Simulation summary

LAK predicts that BaAl2HfO6 (P4/mmm) has a V/N of 10.6 A^3/atom. DFT-r2SCAN predicts that ZrPd3Ge4 (Pm) has a V/N of 17.5 A^3/atom. DFT-r2SCAN predicts that Ti2CuAl2 (I4mm) ((001)-plane biaxial strain: -1%) has a V/N of 14.9 A^3/atom. DFT-r2SCAN predicts that Co3PtNi2 (P2/m) (uniaxial strain ∥ [010]: +2.25%) has a V/N of 11.8 A^3/atom. GFN1-xTB (tight binding) predicts that WMo2S2Se4 (Cm) (remark: doubtful: it relaxed to a cell whose proportions differ from the given one's by over 8%) has a V/N of 18.6 A^3/atom. DFT-HSE06 gives Ni5Co2Sn (I4/mmm) (remark: doubtful) a V/N of 12.0 A^3/atom. r2SCAN+D3(BJ) predicts that C4H5BrIN3 (P-1) has a V/N of 13.8 A^3/atom. r2SCAN+D3(BJ) gives C20H16Br2 (P-1) ((001)-plane biaxial strain: -0.8%) a V/N of 10.1 A^3/atom. In the lab, unstrained C20H16Br2 (P-1) shows a volume of 10.60 Å³/atom (133 K, diffraction). DFT-r2SCAN gives Zr4TiCrN6 (C2/m) a V/N of 11.5 A^3/atom. DFT-PBEsol predicts that InGa3N3Sb (P3m1) has a V/N of 16.3 A^3/atom. DFT-HSE06 gives V2Mn3CoSi2 (R3m) a V/N of 10.8 A^3/atom. DFT-r2SCAN predicts that Zr2SC MAX phase has a V/N of 15.5 A^3/atom. As measured, it has a volume of 15.12 Å³/atom (diffraction). DFT-r2SCAN gives In2Al3P4Sb (Imm2) a V/N of 24.1 A^3/atom. DFT-r2SCAN gives InBP2 (P3m1) ((0001)-plane biaxial strain: +1.5%) a V/N of 18.6 A^3/atom. DFT (LDA) predicts that Ti3MoRu2 (P4/mmm) has a V/N of 14.1 A^3/atom. BEEF-vdW predicts that CH4P2Se (P21212) (at 0.5 GPa) has a V/N of 18.2 A^3/atom. MS-PBEl predicts that CN (P-6m2) has a V/N of 6.1 A^3/atom. DFT-PBEsol predicts that BaN6 (P21/m) has a V/N of 15.8 A^3/atom. DFT-r2SCAN gives ordered Hf2In0.5Ga0.5 (Cmmm) a V/N of 20.8 A^3/atom. DFT-PBEsol predicts that In4AlN3As2 (Cm) has a V/N of 18.4 A^3/atom. DFT-PBEsol gives MgPb3SnTe5 (R3m) a V/N of 31.5 A^3/atom. BEEF-vdW predicts that Ba2CoKN (P4/mmm) has a V/N of 27.9 A^3/atom. DFT-PBEsol gives AlHf2NbO8 (I-4m2) ((001)-plane biaxial strain: -1.6%) a V/N of 11.8 A^3/atom. EAM (force field) gives PtAgCu2 (Pmm2) a V/N of 13.9 A^3/atom. optB88-vdW predicts that Au2PbSb (P4/mmm) has a V/N of 25.4 A^3/atom. PET-OMat-S (machine-learned potential) gives FeCu7 (I4/mmm) a V/N of 11.9 A^3/atom. MS1 gives NbSbO5 (P4/nmm) a V/N of 14.5 A^3/atom. DFT-PBEsol gives Sr2Hg3ZnGa4 (P-4m2) a V/N of 22.3 A^3/atom. TPSS gives marcasite FeS2 (uniaxial strain ∥ [010]: +1.2%) a V/N of 13.7 A^3/atom. In experiments on unstrained FeS2 (Pnnm), the volume is 13.61 Å³/atom (diffraction). SevenNet-l3i5 (machine-learned potential) gives HfN (P-62m) a V/N of 12.9 A^3/atom. Measurements on HfN (Fm-3m) find a volume of 11.53 Å³/atom (diffraction). MACE-MPA-0 (machine-learned potential) predicts that GaBN2 (P3m1) ((0001)-plane biaxial strain: +1%) has a V/N of 8.8 A^3/atom. SevenNet-0 (machine-learned potential) predicts that Ta4V5 (P-3m1) has a V/N of 15.7 A^3/atom.